Task: estimate the DFT (LDA) result for InZn3 (Pm-3m).
Answer: softest optical mode frequency at q = 0 (negative if unstable) 65.24 cm⁻¹

Task: estimate the rev-vdW-DF2 result for Pb2InVO6 (Pmm2) (-1% biaxial strain in the (001) plane).
Answer: cell volume per atom 14.6 A^3/atom

Task: estimate the DFT (PBE) result for sibirskite (CaHBO3) (biaxially strained by +1% in the (001) plane).
Answer: calculated E_gap 4.92 eV

Q: What does rev-vdW-DF2 give for MgGeO2 (Cmc2_1) (uniaxially strained by +0.75% along [010])?
A: The average electron effective mass is 0.42 mₑ.

Q: What does DFT (PBEsol) give for RbNaLi2Cl6 (Pmm2) (at 3 GPa) (remark: doubtful)?
A: The length of lattice vector b is 9.602 Å.

Task: estimate the DFT (PBE) result for GaAl5N6 (P31m).
Answer: εs 9.1

Q: What does PET-MAD-S 1.6 (machine-learned potential) give for ordered Mo0.5W0.5B4 (C2/m)?
A: The Hill shear modulus is 280.3 GPa and the Young's modulus E in the Hill approximation is 637.0 GPa.

Q: What does DFT (PBEsol) give for HfNbO4 (P21)?
A: The calculated E_gap is 0.00 eV.

Task: estimate the DFT (PBE) result for Ga2ScBP4 (Pm).
Answer: unit cell dimension a 6.346 Å, length of lattice vector b 3.709 Å, lattice constant c 6.653 Å, ρ 3.384 g/cc, ⟨dNN⟩ 2.210 Å and interaxial angle β in the conventional cell 90.10 deg

Task: estimate the DFT (PBE) result for half-Heusler yttrium palladium bismuthide.
Answer: softest optical mode frequency at q = 0 (negative if unstable) 120.9 cm⁻¹

Task: estimate the revPBE result for a sheet of Hf3VSe8 (+1.6% biaxial strain in its plane) (remark: doubtful: the average over energy may be far from the value at the Fermi level itself, and can even change the other way).
Answer: N(E) within ~0.2 eV of EF 0.505 states/eV per atom

In experiments on unstrained Si2N2O (Cmc21), the volume is 11.76 Å³/atom (diffraction).
Task: estimate the MACE-MPA-0 (machine-learned potential) result for sinoite (disilicon dinitride oxide) (biaxially strained by +2% in the (100) plane).
Answer: cell volume per atom 12.6 A^3/atom

Task: estimate the DFT (PBEsol) result for lanthanum copper oxyselenide (P4/nmm).
Answer: softest optical mode frequency at q = 0 (negative if unstable) 57.43 cm⁻¹, mean clamped-ion dielectric constant 8.363 and directionally averaged long-wavelength refractive index 2.892

Task: estimate the HSE03 result for V2LaKO6 (P4/mmm).
Answer: calculated E_gap 0.00 eV

Q: What does DFT (PBEsol) give for Au2SbCl (R3m)?
A: The cell volume per atom is 25.5 A^3/atom.

As measured, unstrained V2N (P-31m) has a density of 5.99 g/cm³. As measured, unstrained V2N (β, P-31m) has a = 4.917, c = 4.568 Å.
Task: estimate the DFT (PBEsol) result for beta-divanadium nitride (uniaxially strained by -1% along [11-20]).
Answer: unit cell dimension a 4.863 Å, lattice constant c 4.524 Å, ρ 6.271 g/cc, ⟨dNN⟩ 1.970 Å, shortest N nearest-neighbour distance 1.967 Å and maximum first-shell N–neighbour separation r_max 1.979 Å

Task: estimate the PET-OMat-S (machine-learned potential) result for CrMo4Zr3N8 (P3m1) (uniaxially strained by +0.8% along [0001]).
Answer: cell volume per atom 10.8 A^3/atom

Q: What does DFT (LDA) give for SnBaCO (P3m1) (at 3 gigapascals)?
A: The calculated E_gap is 0.20 eV.

Q: What does MACE-MPA-0 (machine-learned potential) give for ordered In0.5Al0.5Bi (R-3m)?
A: The ΔHf is 0.11 eV per atom.

Q: What does DFT (PBEsol) give for a nanosheet of zirconium triselenide (under an in-plane biaxial strain of +1.6%)?
A: The E(ε) − E(0) is 4.330 meV atom⁻¹ and the average in-plane stress σ2D (+ tensile, − compressive) is 1.755 N/m.

Q: What does DFT (PBE) give for ordered HgTe0.5S0.5 (R-3m) (same cell size and shape as Pb2TeS)?
A: The N(E) within ~0.2 eV of EF is 0.693 states/eV per atom, the average Fermi velocity is 4.140 10⁵ m/s, the C11 is 16.94 GPa, the C12 is 17.48 GPa, the C13 is 7.47 GPa and the C33 is 29.10 GPa.

Task: estimate the GFN1-xTB (tight binding) result for SiGe7 (Amm2).
Answer: cell volume per atom 25.2 A^3/atom

Q: What does DFT (PBEsol) give for ScCu3Se3 (R-3) (at 5 GPa)?
A: The cell volume per atom is 16.8 A^3/atom.

Task: estimate the WC result for LaCa2CP (P4mm).
Answer: ΔHf -0.50 eV per atom